Calculated properties

crystal; symmetry; case; method; remark; computed bandgap energy [eV]; experiment
CdHgBeTe3; P3m1; uniaxial strain ∥ [1-100]: -1.5%; DFT-PBE; doubtful; 0.4; -
ordered Ga0.75In0.25Sb; P-43m; -; revPBE; -; 0.0; Ga0.75In0.25Sb (alloy, F-43m): band gap = 0.5 eV (polycrystal, 300 K, electrical and optical)
Y3InC; Pm-3m; -; DFT-PBEsol; -; 0.0; -
InGaAlSb3; Imm2; uniaxial strain ∥ [001]: +0.5%; HSE06@PBE; -; 0.9; -
rock-salt CsBr; Fm-3m; -; GW (G0W0@PBE); -; 7.0; CsBr (Pm-3m): band gap = 7.3 eV
ordered Sc0.75Al0.25N; Pmmm; +1.5% (100) biaxial strain; GW (G0W0@PBEsol); -; 1.3; -
Ba3ZrTi2O9; Pmm2; at 4 GPa; DFT-r2SCAN; -; 2.6; -
IrRhPt6; P-6m2; -2.4% biaxial strain in the (0001) plane; r²SCAN+D3(BJ)+SOC; -; 0.0; -
rock-salt GaN; Fm-3m; -; DFT-HSE06; -; 1.9; GaN (P63mc): band gap = 3.39 eV (300 K)
ScAlNb2O8; Cm; -; rSCAN; -; 3.7; -
HfSnTe4; P-3m1; -; LDA (VWN); -; 0.0; -
Co2PtPd3Ni6; Pmm2; -; DFT-PBE; -; 0.0; -